First-principles data

According to r2SCAN, a neutral vacant Pd site (site 3 of 3) in La$_{2}$Pd$_{4}$GeAs$_{3}$ (P$\bar{4}$m2, #115) (30 atoms per supercell) has a density of states within about 0.4 eV of the Fermi level of 0.447 states/eV per atom.
At the r2SCAN level, a neutral single vacancy in diamond (carbon) (54-atom simulation cell, with respect to the elemental phases) shows a defect formation energy of 6.43 eV. In the lab, C (graphite, P63/mmc) shows a vacancy formation energy of 7 eV (experimental estimate).
According to r2SCAN, CoPtNiSi₃ (R3m) has a density of states within about 0.2 eV of the Fermi level of 0.480 states/eV per atom.
According to r2SCAN, an ultrathin sheet of Mn$_{3}$PtS$_{8}$ (R$\bar{3}$m, #166) (1-layer) (remark: doubtful) has a mean electron mass of 0.59 m_e.
At the HSE06 level, a (001) surface slab of TlCO₂H (thickness of about 9 Å, with substitution of the outermost O by S) shows a calculated smallest direct gap of 3.266 eV.
At the WC level, the FeZn$_{2}$ (001) surface (I4$_{1}$/amd, #141) (21.8 Å thick film) shows a work function of 3.93 eV.
At the PBEsol level, the KSnH (010) surface (P2$_{1}$/m, #11) (6.9 Å thick film) shows an ionization energy of 2.82 eV.
According to HSE06, Ru$_{3}$Pd$_{4}$ (C2/m, #12) has a calculated band gap of 0.00 eV.
According to PBEsol, the (110) surface of IrPt8 (I4/mmm) (11.7 Å film) has a work function of 5.76 eV.
At the PBEsol+D3(BJ) level, a neutral vacant Cd site in MgCd$_{3}$Zn$_{2}$O$_{6}$ (R3, #146) (24 atoms per supercell) shows a net spin moment of the cell of 2 μB and a largest spin moment on one atom of 0.438 μB.
At the optB88-vdW level, Ir$_{7}$Rh$_{3}$ (P$\bar{1}$, #2) shows a density of states within about 0.4 eV of the Fermi level of 1.074 states/eV per atom.
According to HSE06+D3(BJ), an ultrathin sheet of HfSbS$_{4}$ (C2/m, #12) (1-layer) has a calculated band gap of 0.00 eV.
According to r2SCAN, orthorhombic cobalt diselenide has a calculated band gap of 0.00 eV. In the lab, CoSe2 (Pa-3) shows a band gap of 0 eV (a metal, no gap).
According to HSE06, the LaCrOSe$_{2}$ (010) surface (C2/m, #12) (7.7 Å thick film) has a calculated band gap of 0.51 eV.
According to LDA, the AuSnSb$_{2}$ (100) surface (Cmmm, #65) (11.8 Å thick film) has a density of states within about 0.2 eV of the Fermi level of 0.515 states/eV per atom.
At the MACE-MPA-0 (machine-learned potential) level, YZr$_{2}$Zn$_{9}$ (R$\bar{3}$m, #166) shows a lowest optical phonon at the zone centre (negative if imaginary) of 73.83 cm⁻¹.
At the TM level, the (010) surface of LuYO4 (Cm) (3.6 Å film) shows an ionization energy of 4.62 eV.
According to r2SCAN, Cu$_{2}$ZnSiO$_{4}$ (C2/m, #12) has an energy of formation of -1.61 eV/atom.
At the r2SCAN level, the (11-20) surface of InBP2 (P3m1) (9.0 Å film) shows a calculated band gap of 0.82 eV.
According to r2SCAN, Nb4Pd4Si3Ge (Pm) has a mean distance from Si to its 9 nearest neighbours of 2.598 Å and a mean distance from Ge to its 9 nearest neighbours of 2.637 Å.
At the SevenNet-l3i5 (machine-learned potential) level, a neutral vacant Mn site (4-fold site) in Y$_{3}$Mn$_{3}$S$_{8}$ (R$\bar{3}$m, #166) (28-atom simulation cell, with respect to the elemental phases) (remark: not the ground state) shows a defect formation energy of 2.33 eV.
At the r2SCAN level, the calcium pyrotantalate (110) surface (C2/m, #12) (10.9 Å thick film) shows a calculated band gap of 4.71 eV.
According to PBEsol, HfIn$_{7}$Bi$_{8}$ (C2, #5) (distant dopant pair) has a shortest distance between the two Hf atoms of 5.754 Å.
At the TM level, the (100) surface of Fe2Co3Ni4 (C2/m) (10.0 Å film) shows a calculated band gap of 0.00 eV.
According to SevenNet-0 (machine-learned potential), substitutional C on the Ga site (site 2 of 2) in CaGa$_{4}$O$_{7}$ (C2/c, #15) (site fraction 1/8) has a substitution energy of 3.56 eV.
At the r2SCAN level, ReAuGa$_{2}$ (Pmma, #51) shows a density of states within about 0.4 eV of the Fermi level of 0.408 states/eV per atom.
According to r2SCAN+rVV10, a neutral Mo vacancy (next to 3 S and 3 Se) in TaMoS3Se (P3m1) (36-atom cell) has a mean outward shift of the defect site's first shell of neighbours of 0.055 Å and a largest shift of a host atom of 0.204 Å.
According to r2SCAN, PdPt$_{5}$B$_{4}$ (C2, #5) has a transverse speed of sound in a polycrystal of 2.231 km/s and an elastic Debye temperature of 324.2 K.
At the r2SCAN level, an ultrathin sheet of SnSe$_{5}$ (C2/m, #12) (4-layer) shows a calculated smallest direct gap of 1.098 eV.
According to PBEsol, a (110)-oriented film of Pt$_{4}$Pd$_{5}$Zn$_{4}$ (thickness ≈ 14 Å, indices referred to the ordered cell, Ir substituted for the outermost Pt) has a density of states within about 0.2 eV of the Fermi level of 0.818 states/eV per atom, a spin polarisation near the Fermi level of -16.38 % and a largest spin moment on one atom of 0.588 μB.
At the r2SCAN+D3(BJ)-ATM level, Ti2Au2AlTl (P-4m2) shows a volume of 19.8 Å³/atom.
At the optB88-vdW level, the Zr$_{3}$Pd$_{2}$Al (110) surface (P4/mmm, #123) (8.5 Å thick film) shows a work function of 3.57 eV.